DFT results

We ran PBEsol+D3(BJ) on CaZn3O4 in Amm2 and found that its atomic volume is 13.3 Å³/atom.
When w-BN is calculated with GGA-PBEsol, the atomic volume is 5.9 Å³/atom. When BN (F-43m) is measured, the volume is 5.91 Å³/atom (diffraction).
We ran optB88-vdW on tetragonal MoRu₃Cu₂ intermetallic in P4/mmm and found that its atomic volume is 13.7 Å³/atom.
We ran GGA-PBEsol on tetragonal LiIn₂SbS₂ in I4̄m2 and found that its atomic volume is 25.9 Å³/atom.
When WC-type MoC (-2% (0001) biaxial strain) is calculated with r2SCAN+rVV10, the atomic volume is 10.0 Å³/atom.
We ran DFT-LDA on tetragonal CdGeN₂ in I4̄m2 and found that its atomic volume is 19.2 Å³/atom.
We ran PET-OMat-S (machine-learned potential) on MoNi6In in P4/mmm and found that its atomic volume is 12.4 Å³/atom.
We ran r2SCAN+D3(BJ)-ATM on trigonal Y₃As₂Bi in P3̄m1 (-0.8% (0001) biaxial strain) and found that its atomic volume is 26.2 Å³/atom.
We ran HSEsol on Zr2InN in R3m and found that its atomic volume is 16.9 Å³/atom.
We ran Stillinger-Weber (force field) on β-GaN (+1.2% (110) biaxial strain) and found that its atomic volume is 11.7 Å³/atom. In experiments on unstrained GaN (P63mc), the volume is 11.52 Å³/atom (diffraction).
When Rb2PdF3Br in Amm2 is calculated with GGA-PBEsol, the atomic volume is 22.4 Å³/atom.
When rhombohedral Ca₂Rh₃P (calcium rhodium phosphide) in R3̄m is calculated with BLYP, the atomic volume is 18.1 Å³/atom.
We ran r2SCAN+D3(BJ) on D022 NbAl₃ (-1.6% (110) biaxial strain) and found that its atomic volume is 15.1 Å³/atom.
We ran SCAN+rVV10 on tetragonal Cs₂MgI₂Cl₂ in I4/mmm (uniaxially strained by -0.75% along [100]) and found that its atomic volume is 36.0 Å³/atom.
We ran r2SCAN+D4 on tetragonal LiMg₂GaS₄ (lithium magnesium gallium sulfide) in I4̄2m and found that its atomic volume is 21.2 Å³/atom.
We ran GGA-PBEsol on triclinic Zn₃CdSSe₂Te in P1 (uniaxially strained by -0.8% along [001]) and found that its atomic volume is 24.1 Å³/atom.